{"compound": "Tc2Al", "space_group": "I4/mmm", "system": "uniaxial strain ε = -1.5% along [001]", "method": "PET-OMAD-S (machine-learned potential)", "atomic volume [Å³ per atom]": 13.7}
{"compound": "SrTi2ZrO6", "space_group": "P4/mmm", "method": "GGA-PBEsol", "atomic volume [Å³ per atom]": 11.4}
{"compound": "Cs6Cl5Br", "space_group": "Cmmm", "method": "PET-OMAD-S (machine-learned potential)", "atomic volume [Å³ per atom]": 34.3}
{"compound": "β-NiAl", "system": "uniaxial strain ε = -1% along [111]", "method": "GGA-PBE", "atomic volume [Å³ per atom]": 12.0, "experiment": "unstrained NiAl (Pm-3m): volume = 11.96 Å³/atom (diffraction)"}
{"compound": "CuCo4AlSe8", "space_group": "F-43m", "method": "MACE-MPA-0 (machine-learned potential)", "atomic volume [Å³ per atom]": 18.5}
{"compound": "W3ReS2Se6", "space_group": "P3m1", "method": "rev-vdW-DF2", "atomic volume [Å³ per atom]": 20.0}
{"compound": "LuNbO4", "space_group": "Cmmm", "method": "GGA-PBE", "atomic volume [Å³ per atom]": 13.1}
{"compound": "LiAuS2", "space_group": "P1", "method": "GGA-PBE", "atomic volume [Å³ per atom]": 20.3}
{"compound": "hexagonal ZnTe", "space_group": "P63mc", "method": "GGA-PBE", "atomic volume [Å³ per atom]": 29.8, "experiment": "volume = 27.59 Å³/atom (diffraction)"}
{"compound": "ZrWSi4", "space_group": "F222", "method": "MACE-MPA-0 (machine-learned potential)", "atomic volume [Å³ per atom]": 14.9}
{"compound": "NbWV2O8", "space_group": "P2/m", "method": "PET-OMat-S (machine-learned potential)", "remark": "doubtful: it relaxed to a cell whose proportions differ from the given one's by over 8%", "atomic volume [Å³ per atom]": 11.5}
{"compound": "chalcopyrite CuGaS2", "space_group": "I-42d", "system": "starting from the monoclinic Cc structure", "method": "revPBE+D3(BJ)", "atomic volume [Å³ per atom]": 18.2, "experiment": "volume = 18.75 Å³/atom (diffraction)"}
{"compound": "Ni4SiHf3", "space_group": "Pm", "method": "r²SCAN", "atomic volume [Å³ per atom]": 14.8}
{"compound": "ZrSi2O6", "space_group": "C222", "system": "at 2 GPa", "method": "PET-OMAD-S (machine-learned potential)", "atomic volume [Å³ per atom]": 16.8}
{"compound": "FeMg3S8", "space_group": "R-3", "system": "(11-20)-plane biaxial strain: -1.5%", "method": "PET-OMat-S (machine-learned potential)", "atomic volume [Å³ per atom]": 17.1}
{"compound": "InScN2", "space_group": "Pna21", "method": "GGA-PBE", "atomic volume [Å³ per atom]": 15.5}